First-principles data

Within r²SCAN, CaMn2Ge2 (space group I4/mmm) is found to have a crystal density of 5.19 g/cm3, an energy above the convex hull of competing phases of -75 meV per atom, a cohesive energy of 3.78 eV/atom and a DOS at EF of 0.25 per eV per atom.

farringtonite-type Co3(PO4)2 was studied in r²SCAN+U+rVV10, where its maximum local magnetic moment equals 2.65 μ_B, its saturation magnetization equals 0.00 T and its energy by which FM order is favored over the best competing order equals -6 meV per magnetic atom. As measured, it has an ordered moment of 3.49 μB (single crystal, for Co, 4.2 K, single-crystal neutron diffraction).

NaMgH3 (space group Pnma) was studied in HSE06, where its calculated bandgap equals 4.56 eV.

MnOs (space group P-6m2) was studied in r²SCAN, by a search for non-collinear orders, where its total magnetization from a noncollinear calculation equals 0.00 μB per formula unit.

Within r²SCAN+rVV10, K2NaCl3 (space group P-3m1) is found to have a volume per atom of 27.1 Å³ per atom.

Gd3CuO6 (space group P-1) was studied in PBEsol+DMFT at 600 K, where its percentage of magnetic-ion-derived states at the poorer edge of the DMFT gap Eg, reported as 0 if Eg is zero or set by a wide band equals 0.00 %.

RbGeH (space group P21/m) was studied in r²SCAN, where its calculated bandgap equals 0.75 eV.

Zr2CuSi (space group P21/m) was studied in r²SCAN, where its magnetic moment equals 0.10 μB/atom.